* Fe2Al9 in P21/c: r2SCAN meta-GGA compression modulus 102 GPa
* ZnCrO(PO4) in C2/c: the RPA on the spins' coupling (on r2SCAN+U's orbitals) FM stabilisation energy in the random-phase approximation (RPA) -19 meV per magnetic atom, single-anion-mediated magnetic coupling from the RPA -9.6 meV
* LiMgVO4 in Cmcm, orthorhombic: HSE06 hybrid DFT computed Eg (direct) 5.21 eV [observed: band gap = 3.43 eV (powder, UV-Vis diffuse reflectance)]
* CHCl3 in Pnma: r2SCAN+rVV10 volume 19.4 A^3/atom [observed: volume = 20.42 Å³/atom (120 K, diffraction)]
* KNa2FeO3 in Pnma, orthorhombic: HSE06 hybrid DFT computed energy gap 4.09 eV
* Ta3Ga2 in P4/mbm, tetragonal, (1 0 0) facet: r2SCAN meta-GGA specific surface energy 2.61 J m-2
* MgBe2Se3 in Cmc21, orthorhombic: r2SCAN meta-GGA total magnetic moment per atom 0.00 μB/atom
* CuCd2GaTe4 in I-42m, tetragonal: the RPA on the bulk modulus (on r2SCAN's orbitals) B0 (RPA) 47.5 GPa
* Ca4HgO5 in C2/m, monoclinic: r2SCAN meta-GGA volume 13.9 A^3/atom
* MnRhGe in Ima2, orthorhombic: r2SCAN meta-GGA compression modulus 155 GPa
* inverse spinel FeGa2O4 in Imma, orthorhombic: PBEsol+DMFT at 600 K share of the density of states projected onto magnetic ions at the poorer edge of that gap 0.00 %
* perovskite MnVO3 in Pnma, orthorhombic: spin-polarised G₀W₀@HSE06 E(lowest unoccupied d) − E_CBM (G₀W₀/HSE06) 0.00 eV
* delafossite copper(I) ferrite: r2SCAN+U+rVV10 computed energy gap 1.29 eV [observed: band gap = 1.5 eV (delafossite)]
* CuInSiS4 in I-4, tetragonal: r2SCAN meta-GGA ΔHf -0.70 eV/atom
* thortveitite-type indium digermanate: QSGW with the vertex QP energy gap at the vertex-corrected QSGW level 5.49 eV, smallest direct gap in vertex-corrected quasiparticle self-consistent GW 5.49 eV [observed: band gap = 4.43 eV]
* triiron aluminide in Fm-3m, cubic, (2 1 0) facet: r2SCAN meta-GGA E_vac − EF 4.31 eV